First-principles data

[vdW-DF2] NiCu2 (space group P-3m1), under uniaxial strain of +2.25% in the [11-20] direction (remark: without LO-TO splitting): highest-frequency Γ mode without LO–TO splitting = 226 cm-1
[PBEsol] Zn4GaAl (space group Pmmm) (remark: without LO-TO splitting): highest-frequency Γ mode without LO–TO splitting = 258 cm-1
[HSE06] Ba2LuAgO4 (space group P4/mmm) (remark: without LO-TO splitting): highest-frequency Γ mode without LO–TO splitting = 628 cm-1
[PBEsol] RbNaAg2Te2 (space group P-3m1) (remark: without LO-TO splitting): highest-frequency Γ mode without LO–TO splitting = 161 cm-1
[r2SCAN] Na2TaBiO6 (space group R3), -0.8% biaxial strain in the (10-10) plane (remark: without LO-TO splitting): highest-frequency Γ mode without LO–TO splitting = 837 cm-1
[PBEsol] WS (space group I4_1md), in the NbS lattice (remark: without LO-TO splitting): highest-frequency Γ mode without LO–TO splitting = 364 cm-1
[rVV10] WZr2S3Se3 (space group P3m1) (remark: without LO-TO splitting): highest-frequency Γ mode without LO–TO splitting = 327 cm-1
[rVV10] InGaS3 (space group P21/m) (remark: without LO-TO splitting): highest-frequency Γ mode without LO–TO splitting = 364 cm-1
[r2SCAN] rock salt ZnO (remark: without LO-TO splitting): highest-frequency Γ mode without LO–TO splitting = 241 cm-1; vs observed: ZnO (P63mc): highest zone-centre phonon = 551.7 cm⁻¹ (single crystal, 10 K, inelastic neutron scattering)
[r2SCAN] Ag4Au2TaNbS8 (space group P-4m2), (001) plane strained biaxially by -1% (remark: without LO-TO splitting): highest-frequency Γ mode without LO–TO splitting = 393 cm-1
[PBEsol] zinc-blende MgSe (space group F-43m), +2.4% biaxial strain in the (111) plane, other dimensions held (remark: without LO-TO splitting): highest-frequency Γ mode without LO–TO splitting = 253 cm-1
[r2SCAN] BaAl2Se2Te2 (space group Cccm), under uniaxial strain of -2% in the [100] direction (remark: without LO-TO splitting): highest-frequency Γ mode without LO–TO splitting = 409 cm-1
[PBEsol] Cd3Se2Te (space group P3m1) (remark: without LO-TO splitting): highest-frequency Γ mode without LO–TO splitting = 189 cm-1
[PBEsol] Cr4Ru (space group I4/m), +2% biaxial strain in (001), no Poisson relaxation (remark: without LO-TO splitting): highest-frequency Γ mode without LO–TO splitting = 282 cm-1
[r2SCAN+rVV10] GeSb2Te4 (space group R3m), (0001) plane strained biaxially by +2% (remark: without LO-TO splitting): highest-frequency Γ mode without LO–TO splitting = 177 cm-1; vs observed: GeSb2Te4 (alloy, R-3m): highest zone-centre phonon = 172.5 cm⁻¹ (film, Raman scattering at 633 nm)
[LDA] RbLiZnF6 (space group P312) (remark: without LO-TO splitting): highest-frequency Γ mode without LO–TO splitting = 506 cm-1
[MACE-MPA-0 (machine-learned potential)] AgIrS2 (space group R-3m) (remark: without LO-TO splitting): highest-frequency Γ mode without LO–TO splitting = 340 cm-1
[PET-OMat-S (machine-learned potential)] CsNaHgS2 (space group I-4m2) (remark: without LO-TO splitting): highest-frequency Γ mode without LO–TO splitting = 257 cm-1
[MACE-MPA-0 (machine-learned potential)] MgLa2SiO6 (space group C2/m) (remark: without LO-TO splitting): highest-frequency Γ mode without LO–TO splitting = 705 cm-1
[HSE06] NaCaYF6 (space group P3) (remark: without LO-TO splitting): highest-frequency Γ mode without LO–TO splitting = 427 cm-1
[MACE-MPA-0 (machine-learned potential)] Sr2IBr3 (space group P-4m2) (remark: without LO-TO splitting): highest-frequency Γ mode without LO–TO splitting = 130 cm-1
[PBEsol] CaAgMgSi2 (space group I-4m2) (remark: without LO-TO splitting): highest-frequency Γ mode without LO–TO splitting = 457 cm-1
[r2SCAN+D3(BJ)] InGaSSe (space group P63mc) (remark: without LO-TO splitting): highest-frequency Γ mode without LO–TO splitting = 312 cm-1
[rVV10] AlGaSnI6 (space group R3), under uniaxial strain of +1% in the [1-100] direction (remark: without LO-TO splitting): highest-frequency Γ mode without LO–TO splitting = 348 cm-1
[SevenNet-l3i5 (machine-learned potential)] Ni8Sn (space group I4/mmm), (001) plane strained biaxially by -3% (remark: without LO-TO splitting): highest-frequency Γ mode without LO–TO splitting = 281 cm-1
[r2SCAN] Cs2AgAlCl6 (space group Fm-3m) (remark: without LO-TO splitting): highest-frequency Γ mode without LO–TO splitting = 308 cm-1
[HSE06] Ba2ZnO3 (space group Immm) (remark: without LO-TO splitting): highest-frequency Γ mode without LO–TO splitting = 453 cm-1
[PET-OMat-S (machine-learned potential)] AlPdGa (space group P-6m2) (remark: without LO-TO splitting): highest-frequency Γ mode without LO–TO splitting = 212 cm-1
[PBEsol] NbRuRhAl (space group I-4m2), in the NbRuNiAl lattice (remark: without LO-TO splitting): highest-frequency Γ mode without LO–TO splitting = 359 cm-1
[PET-OMat-S (machine-learned potential)] WMoPtNi (space group Pmmm) (remark: without LO-TO splitting): highest-frequency Γ mode without LO–TO splitting = 204 cm-1
[PET-OMAD-S+D3(BJ) (machine-learned potential)] MgCd4SeTe4 (space group R3m) (remark: without LO-TO splitting): highest-frequency Γ mode without LO–TO splitting = 276 cm-1
[PBEsol] MgZn4SSe4 (space group R3m), at 3 GPa (remark: without LO-TO splitting): highest-frequency Γ mode without LO–TO splitting = 355 cm-1